Computed values

| Crystal | Symmetry | System | Theory | Remark | Result | expt. |
|---|---|---|---|---|---|---|
| Cd4Mg2Se5Te | P1, no. 1 | P substituting for Se (site 5 of 5), 1 out of 20 | HSE06 | - | theoretical widest gap near the Fermi level 1.679 eV; theoretical gap between filled and empty levels 0.000 eV | - |
| cubic Laves phase Rh2Pu | - | neutral Pu vacancy, 24-site supercell, μ_Pu at the Pu-rich limit | PET-OMat-S (machine-learned potential) | - | defect formation energy 3.93 eV | - |
| Fe2CoNi intermetallic | Pmmm, no. 47 | - | BEEF-vdW | - | net moment 1.81 μB per atom | - |
| IrNi3Ge2 (iridium nickel germanide) | Pmc21, no. 26 | Ga substituting for Ge (next to 4 Ir and 5 Ni), 1 out of 8 | PET-OMat-S (machine-learned potential) | - | substitution energy -0.20 eV | - |
| ZrSiO4 | I41/amd | B substituting for Si, 1 in 8 | HSE06 | - | theoretical widest gap near the Fermi level 4.997 eV; theoretical gap between filled and empty levels 1.133 eV; net spin moment of the cell 1 μB; largest spin moment on one atom 0.199 μB | undoped ZrSiO4 (I41/amd): band gap = 7.1 eV (estimate from synchrotron-excited luminescence spectra) |
| Nb2W2Se5Te3 | P1 | - | LDA | - | density of states within about 0.4 eV of the Fermi level 0.545 states/eV per atom | - |
| Ca3SiO4Br2 | P-1, no. 2 | - | GAM | doubtful: it includes the strain energy of another functional's geometry | energy of formation -2.52 eV per atom | - |
| TiNbGe (titanium niobium germanide) | P4/nmm, no. 129 | (100) surface plane, 10.8 Å thick film | vdW-DF3-opt2 | doubtful: it includes the strain energy of another functional's geometry | surface energy 2.38 J/m² | - |
| NiBi3 intermetallic | Pnma, no. 62 | (010) surface plane, 6.1 Å thick film | r2SCAN | - | work function 4.01 eV | - |
| CaNi4O8 | R-3m | Si substituting for Ni (site 2 of 2), 1 in 8 | r2SCAN | - | substitution energy -5.50 eV | - |
| WK2O3S | C2/m, no. 12 | - | HSE06 | - | theoretical widest gap near the Fermi level 4.736 eV; theoretical gap between filled and empty levels 4.736 eV | - |
| Ti2WAl intermetallic | Fm-3m, no. 225 | Zr substituting for Ti, 1 out of 16 | r2SCAN | - | lattice constant a 6.365 Å; mean distance from the doped site to its 8 nearest neighbours 2.817 Å; change in volume per atom 1.305 % | - |
| Zr3Te (zirconium telluride) | - | (110) thin film, thickness ≈ 10 Å, Se substituted for the outermost Te | PBEsol | - | mean distance to the nearest neighbour 2.954 Å; height between the outermost atoms 7.824 Å; distance from a replaced site to the nearest atom of the rest of the film 2.940 Å | - |
| SrAl2As2 (strontium aluminum arsenide) | P63/mmc, no. 194 | (11-20) surface plane, 8.0 Å thick film | PBEsol | - | surface energy 0.81 J/m² | - |
| Y2CuAl3 | P3m1 | (11-20) surface, 6.6 Å film | r2SCAN | - | surface energy 1.36 J/m² | - |
| In4Al3Sb7 (indium aluminum antimonide) | Imm2, no. 44 | neutral In vacancy (site 2 of 2), 28-site supercell, all Δμ = 0 relative to the elemental phases | PET-MAD-S 1.6 (machine-learned potential) | - | defect formation energy 2.84 eV | - |
| HfZrS2Te2 | C2/m | sheet, 1 layer | MS-PBEl | - | work function 4.94 eV | - |
| Ti3InO (titanium indium oxide) | Cmcm, no. 63 | neutral antisite Ti on the In sublattice, 30-site supercell, all Δμ = 0 relative to the elemental phases | r2SCAN+D3(BJ)-ATM | - | defect formation energy 0.65 eV | - |
| ordered W0.5Mo0.5SeTe | C2/m, no. 12 | - | vdW-DF | doubtful: it includes the strain energy of another functional's geometry | energy of formation -0.23 eV per atom | - |
| CdZnSSe | P-4m2 | Te substituting for S, 1 in 8 | PBEsol | - | substitution energy 0.87 eV | - |
| Ni2AuIn2 | P3m1 | - | v2-sregTM | - | density of states within about 0.4 eV of the Fermi level 0.564 states/eV per atom | - |
| Li2CsH6N3 | Cmcm, no. 63 | P substituting for N (5-fold site), 1 out of 12 | HSE06 | - | theoretical widest gap near the Fermi level 3.542 eV; theoretical gap between filled and empty levels 3.542 eV | - |
| Sc3Si | Pnma | (100) surface, 10.7 Å film | r2SCAN | - | work function 3.61 eV | - |
| Pt4GaSn | P4/mmm | - | vdW-DF-cx | - | density of states within about 0.4 eV of the Fermi level 0.343 states/eV per atom | - |